We ran DFT-PBEsol on the (11-20) surface of CaAl2Si2 (P-3m1) (6.2 Å film) and found that its surface energy is 1.06 J/m2. We ran DFT-r2SCAN on the (100) surface of CuSe2 (Pnnm) (12.7 Å film) and found that its density of states within about 0.2 eV of the Fermi level is 0.509 states/eV per atom. We ran DFT (LDA) on the (110) magnesium oxide surface (7.5 Å film) and found that its computed band gap is 1.87 eV. In the lab, bulk MgO (rock-salt, Fm-3m) shows a band gap of 7.8 eV (approximate). We ran DFT-r2SCAN on the point defect Cu_Mg (site 2 of 3) in Mg2ZnO3 (P-6m2, no. 187) (8.33% Cu) and found that its net spin moment of the cell is 1 μB and its largest spin moment on one atom is 0.662 μB. When In3AlGa2N6 (Cm, no. 8) is calculated with PET-OMat-S (machine-learned potential), the shear modulus (Hill average) is 77.08 GPa, the Young's modulus (Hill average) is 195.8 GPa, the highest zone-centre vibration of the computed cell is 681.6 cm⁻¹, the energy of mixing from InGaN2 and InAlN2 in the Cm structure is -1.151 meV/atom, the Poisson's ratio (Hill average) is 0.271 and the Vickers hardness (empirical estimate) is 11.64 GPa. We ran DFT-PBEsol on the (010) surface of InGaAlN3 (Cm) (6.5 Å film) and found that its computed band gap is 1.25 eV. When Cd3Se2S (Imm2, no. 44) is calculated with DFT-PBE, the computed smallest direct gap is 0.588 eV. We ran DFT-PBE on MgZn5O6 (P-4m2, no. 115) and found that its density is 4.101 g/cm³, its mean distance to the nearest neighbour is 1.995 Å, its lattice constant a is 5.666 Å, its lattice constant c is 5.640 Å, its mean distance from Mg to its 4 nearest neighbours is 1.987 Å and its mean distance from Zn to its 4 nearest neighbours is 2.003 Å. When manganese ditelluride (Pa-3, no. 205) is calculated with DFT-PBEsol, the density of states within about 0.4 eV of the Fermi level is 0.867 states/eV per atom, the spin polarisation near the Fermi level is -78.69 % and the largest spin moment on one atom is 1.179 μB. When it is measured, the ordered moment is 4.28 μB (for Mn, at 4 K). When K2TaNbO6 (Fm-3m, no. 225) is calculated with DFT-PBEsol, the longitudinal speed of sound in a polycrystal is 7.859 km/s, the transverse speed of sound in a polycrystal is 4.595 km/s and the elastic Debye temperature is 650.5 K. When the (11-20) surface of MgPbO3 (R3c) (10.8 Å film) is calculated with rev-vdW-DF2, the computed band gap is 0.85 eV. We ran DFT-r2SCAN on Ge3SnSi2N8 (Pm, no. 6) and found that its energy of mixing from Ge3Si3N8 and Ge3Sn3N8 in the Pm structure is 48.55 meV/atom.